Computed values

WC predicts that CaC2-type BaO$_{2}$ (-1% strain applied along the [100] axis) has a theoretical band gap of 2.0 eV. HSE06@PBE predicts that InGa3N4 in P3m1 (-0.8% uniaxial strain along [0001]) has a theoretical band gap of 1.5 eV. In the lab, In0.25Ga0.75N (alloy, wurtzite, P63mc) shows a band gap of 2.71 eV (film, spectroscopic ellipsometry). GW (G₀W₀@PBE) predicts that hafnium zirconium oxide (HfZr$_{3}$O$_{8}$) in P$\bar{4}$m2, no. 115 (under uniaxial strain of -3% in the [110] direction, other dimensions fixed) has a theoretical band gap of 5.7 eV. r2SCAN+D3(BJ) gives aluminum chloride in C2/m, #12 (+0.5% uniaxial strain parallel to [010]) a theoretical band gap of 5.8 eV. B3LYP gives β-cristobalite SiO$_{2}$ in Fd$\bar{3}$m, no. 227 (+1.2% strain applied along the [001] axis) a theoretical band gap of 7.3 eV. When unstrained SiO2 (phase not stated) is measured, the band gap is 9.0 eV (300 K). PBE gives lithium silver fluoride (LiAgF$_{2}$) in R$\bar{3}$m, no. 166 (under uniaxial strain of -3% in the [1$\bar{1}$00] direction, other dimensions fixed) a theoretical band gap of 1.8 eV. TASK gives copper aluminum chromium sulfide (CuAlCr$_{4}$S$_{8}$) in F$\bar{4}$3m, no. 216 (under 6 GPa) a theoretical band gap of 1.1 eV. optB88-vdW gives CdTeMoO6 in P-421m (+1.2% biaxial strain in the (001) plane) a theoretical band gap of 3.1 eV. In experiments on unstrained CdTeMoO6 (tetragonal, P-421m), the band gap is 3.59 eV. PBEsol+D3(BJ) gives AgAlO2 in P63/mmc a theoretical band gap of 1.6 eV. In the lab, AgAlO2 (β, cristobalite type) shows a band gap of 2.83 eV. r²SCAN predicts that BaMn$_{2}$SbBi in P3m1, no. 156 has a theoretical band gap of 0.0 eV. HSE06 predicts that indium aluminum antimonide (InAl$_{2}$Sb$_{3}$) in P3m1, no. 156 has a theoretical band gap of 1.5 eV. PBEsol predicts that ScTaO4 in P-4m2 (at 7.5 GPa) has a theoretical band gap of 2.6 eV. LDA gives hafnium titanium oxide (HfTiO$_{4}$) in P2$_{1}$2$_{1}$2, no. 18 (applied [100]–[010] shear of +3%) a theoretical band gap of 2.7 eV. Measurements on HfTiO4 (orthorhombic, Pbcn) find an optical gap of 3.42 eV (nanostructure, nanocrystalline sputtered film, allowed indirect transition, optical transmission). LDA gives a sheet of AsSbSe2Te a theoretical band gap of 0.7 eV. HSE06@PBE gives HfGeO$_{4}$ in Cmmm, no. 65 a theoretical band gap of 3.4 eV. HSE06@PBE predicts that SnHfSiO$_{6}$ in P2, no. 3 (keeping the SnGeSiO$_{6}$ lattice) has a theoretical band gap of 5.1 eV. LAK predicts that intermetallic Ru$_{2}$Pt in P$\bar{3}$m1, no. 164 has a theoretical band gap of 0.0 eV. PBE predicts that scandium aluminum gallium nitride (Sc$_{2}$Al$_{3}$GaN$_{6}$) in P4mm, no. 99 has a theoretical band gap of 0.7 eV. PBEsol predicts that RuIrO4 in P-421m has a theoretical band gap of 0.0 eV. HSE06@PBE gives yttrium aluminum oxide (YAl$_{3}$O$_{6}$) in R3, no. 146 a theoretical band gap of 6.7 eV. r²SCAN predicts that Ruddlesden-Popper Ba$_{2}$PbO$_{4}$ in I4/mmm, no. 139 (under 15 GPa) has a theoretical band gap of 2.0 eV. When Ba2PbO4 (I4/mmm) at ambient pressure is measured, the band gap is 1.45 eV (powder, diffuse reflectance). PBE0 gives W$_{3}$MoSe$_{7}$Te in Cm, no. 8 (applied [001]–[010] shear of +2.25%) (remark: doubtful: the k-points may have missed a band edge, or a crossing of bands) a theoretical band gap of 2.0 eV. PBEsol gives Zn$_{2}$Ge$_{2}$AsP$_{3}$ in C2, no. 5 (under 4.5 GPa) a theoretical band gap of 1.0 eV. HSE06 predicts that a free-standing 2D crystal of indium telluride (InTe) has a theoretical band gap of 2.0 eV.